First-principles data

PBEsol run on CuGaGe (F-43m) (remark: without LO-TO splitting) finished: maximum zone-center phonon frequency (no LO-TO splitting) = 190 cm-1
LDA run on Sc2Se (#194) finished: calculated band gap Eg = 0.00 eV
LDA run on B2CSe (I-42d) finished: effective mass of electrons = 0.32 m_0
rVV10 run on ordered AgGaS1.5Te0.5 (#156), on the lattice of In2Ga2S3Te (remark: without LO-TO splitting) finished: maximum zone-center phonon frequency (no LO-TO splitting) = 306 cm-1
PBEsol run on ordered Mg2In0.5Ga0.5SbN4 (#6) finished: atomic volume = 13.4 A^3/atom
HSE06+D3(BJ) run on HfVI6 (C2/m), -0.75% biaxial strain in the (0001) plane finished: calculated band gap Eg = 2.42 eV
PBEsol run on SrMg2PtGa (#107) finished: ΔHf = -0.54 eV atom⁻¹
MACE-MPA-0 (machine-learned potential) run on TaAuNi2 (#139) finished: GH = 87.17 GPa, isotropic Young's modulus in the Voigt–Reuss–Hill (VRH) scheme = 231.2 GPa, C11 = 289.2 GPa, C12 = 171.9 GPa, C13 = 194.4 GPa, C33 = 298.9 GPa
r2SCAN+SOC run on Ge5C3 (#8), -1% biaxial strain in the (001) plane finished: calculated band gap Eg = 0.00 eV
PBEsol run on Ti3Ga (#139) (remark: doubtful) finished: unscreened plasma frequency along c = 2.206 eV, (ρλ)_c = 25.34 10⁻¹⁶ Ω m²
r²SCAN run on LaPdGa2Si (#107) finished: (ρλ)_c = 20.29 10⁻¹⁶ Ω m²
PBEsol run on As2ZrO5 (#36) finished: wavenumber of the lowest-lying optical phonon at the Brillouin zone centre (negative if imaginary) = 28.39 cm-1, mean high-frequency relative permittivity = 4.364, n_avg (long-wavelength limit, mean over directions) = 2.089
SevenNet-0 (machine-learned potential) run on AlB2P2As (#44) finished: elastic-constant Debye temperature TD = 471.0 K
r²SCAN run on ordered K1.5Na0.5N2F (#8) finished: mean bond length between the F site and its 6 nearest neighbours = 2.617 Å
HSE06 run on SrIrRhS6 (#149) finished: ΔHf = -0.52 eV atom⁻¹
r²SCAN run on Zr2NbN3 (#71) finished: calculated band gap Eg = 0.00 eV
HSE06 run on ordered Mg0.5Zn0.5O (#141), -2.4% uniaxial strain along [001] finished: calculated smallest valence-to-conduction band gap at the same k-point = 4.973 eV [experiment: Mg0.5Zn0.5O (alloy, P63mc): band gap = 4.5 eV (film)]
r²SCAN run on Ba2PbF6 (Immm) finished: ΔHf = -3.64 eV atom⁻¹
PBEsol run on Ta2VCN2 (#40) (remark: without LO-TO splitting) finished: maximum zone-center phonon frequency (no LO-TO splitting) = 804 cm-1
r²SCAN run on ordered PbSe0.5Te0.5 (#129), +2.4% biaxial strain in the (001) plane, other dimensions held finished: mean biaxial stress (tension positive) = 2.630 GPa
r2SCAN-L run on Al5P2As2Bi (#160) finished: ΔHf = -0.46 eV atom⁻¹
PBEsol run on FrInTe2 (#194) finished: atomic volume = 37.2 A^3/atom
LDA run on K2CaH3F (Immm) finished: effective mass of electrons = 0.74 m_0
PET-OMat-S (machine-learned potential) run on MgFeNi2C (P4/mmm) (remark: without LO-TO splitting) finished: maximum zone-center phonon frequency (no LO-TO splitting) = 628 cm-1